DFT results

- intermetallic RuAl2 in I4/mmm, No. 139, neutral Ru on the Al site, 27-atom cell, Al-rich growth conditions: SevenNet-l3i5 (machine-learned potential) formation energy 3.3 eV
- CdZn3S3Te in Pmm2, No. 25: PET-OMat-S (machine-learned potential) volume 24 Å³/atom
- Ga2NAs in P3m1, neutral Ga vacancy (4-fold site), 36-atom cell: PBEsol density of states within about 0.4 eV of the Fermi level 0.153 states/eV per atom
- TaW2N3 (tantalum tungsten nitride) in P-62m, No. 189, (10-10)-oriented surface, film 4.3 angstroms in thickness: PET-OMat-S (machine-learned potential) surface energy 2.0 J/m2
- CsCl-type RbCl, (110)-oriented surface, film 11.0 angstroms in thickness: HSE06@PBE ionization potential 6.5 eV
- V2PAsS6 in Cm, No. 8: PBE+D3(BJ) lattice constant a 5.965 Å, lattice constant b 10.64 Å, lattice constant c 6.451 Å, density 3.445 g/cm³, mean distance to the nearest neighbour 2.227 Å, β of the conventional cell 109.5 °
- ZnI2O6 in P3, No. 143, two-dimensional structure, 2-layer stack: PBEsol+D3 theoretical band gap 2.8 eV [experiment: bulk ZnI2O6 (P21): optical gap 3.9 eV (at room temperature, by optical absorption)]
- La2ScInO6 in P21/c: r2SCAN+rVV10 (remark: doubtful) electron effective mass 1.37 m_e
- BeSnAs2 (beryllium tin arsenide) in R3m, No. 160, (11-20)-oriented surface, film 8.0 angstroms in thickness: BLYP+D3(BJ) ionization potential 4.5 eV
- MnO2 (manganese oxide) in P42nm, No. 102: mBJ largest spin moment on one atom 2.522 μB [experiment: MnO2 (rutile, P42/mnm): ordered moment 2.34 μB (for Mn, neutron scattering)]
- ordered Al0.75Ga0.25As in Pm-3m, No. 221: PBEsol density of states within about 0.4 eV of the Fermi level 0.405 states/eV per atom
- InCr3O4Cl4 in Fmm2, No. 42, two-dimensional structure, 1L: rev-vdW-DF2 mean distance to the nearest neighbour 2.120 Å, height between the outermost atoms 5.244 Å, lattice constant a 6.598 Å, lattice constant b 7.769 Å
- Mo2Se2TeS, two-dimensional structure: PBEsol theoretical band gap 0.0 eV
- HfPtSi (hafnium platinum silicide) in Pnma, No. 62, (001)-oriented surface, film 11.2 angstroms in thickness: vdW-DF2 work function 4.0 eV
- SnPtS4 (tin platinum sulfide) in P2/m, No. 10, neutral interstitial S, 24 atoms per supercell: PBE+D3(BJ) largest shift of a host atom 1.377 Å
- intermetallic HfZrCu in I4mm, No. 107, (100)-oriented surface, film 4.7 angstroms in thickness: PBE density of states within about 0.2 eV of the Fermi level 1.313 states/eV per atom
- ordered Si0.5Ge0.5 in R-3m, No. 166, (11-20)-oriented surface, H-capped slab of thickness 3.9 Å: PBEsol ionization potential 5.0 eV
- Cs2MnH6 (cesium manganese hydride) in Fm-3m, No. 225: r2SCAN largest spin moment on one atom 3.086 μB
- CrB-type ScSi in Cmcm, No. 63, (001)-oriented surface, film 5.5 angstroms in thickness: PBE (remark: doubtful: it includes the strain energy of another functional's geometry) surface energy 1.5 J/m2
- PtNiAl3 in P3m1, (11-20) surface, 6.2 Å film: PBE work function 4.7 eV
- ordered Ge0.7Sn0.1Si0.2 in Imm2, No. 44: PBEsol volume 23 Å³/atom
- ordered Zr0.5Ti0.5O2 in Cmmm, No. 65: LDA lattice constant a 6.593 Å, lattice constant b 6.654 Å, lattice constant c 3.089 Å, density 4.977 g/cm³, mean distance to the nearest neighbour 1.970 Å, mean distance from Ti to its 6 nearest neighbours 1.964 Å [experiment: Zr0.5Ti0.5O2 (orthorhombic, Pbcn): density 5.15 g/cm³ (theoretical density from unit cell)]
- SnBiSbTe4 in R3m, sheet, 1 layer: PBE0 (remark: doubtful) electron affinity 4.1 eV
- GeSb2Se2Te2 in R3m, No. 160, two-dimensional structure, 2-layer stack: rev-vdW-DF2 mean distance to the nearest neighbour 2.872 Å, height between the outermost atoms 24.53 Å, mean spacing of the layers 13.59 Å
- InAl2N3 (indium aluminum nitride) in P3m1, No. 156, (11-20)-oriented surface, film 4.9 angstroms in thickness: r2SCAN theoretical band gap 1.1 eV
- Zn8Se2Te5S in Pm, No. 6: PBE formation energy -0.5 eV/atom
- ordered Hg0.8Zn0.2Te in Imm2, No. 44, (100)-oriented surface, film 4.5 angstroms in thickness: PBE ionization potential 4.9 eV
- Ga2CS in R3m, No. 160, (11-20)-oriented surface, film 7.0 angstroms in thickness: PBE+D3(BJ) theoretical smallest direct gap 1.110 eV
- intermetallic IrMn in P4/mmm, No. 123, (110)-oriented surface, film 3.7 angstroms in thickness: PBE work function 5.0 eV
- HfVO4 (hafnium vanadium oxide) in I41md, No. 109, (110)-oriented surface, film 4.7 angstroms in thickness: r2SCAN electron affinity 4.9 eV
- 2H-WTe2 in P63/mmc, No. 194, two-dimensional structure, 2-layer stack: rev-vdW-DF2 mean distance to the nearest neighbour 2.733 Å, height between the outermost atoms 10.74 Å
- trigonal Se, substitutional Bi, 11.1% Bi substitution: r2SCAN theoretical widest gap near the Fermi level 0.534 eV, theoretical gap between filled and empty levels 0.000 eV [experiment: undoped Se (P3121): band gap 1.75 eV (300 K)]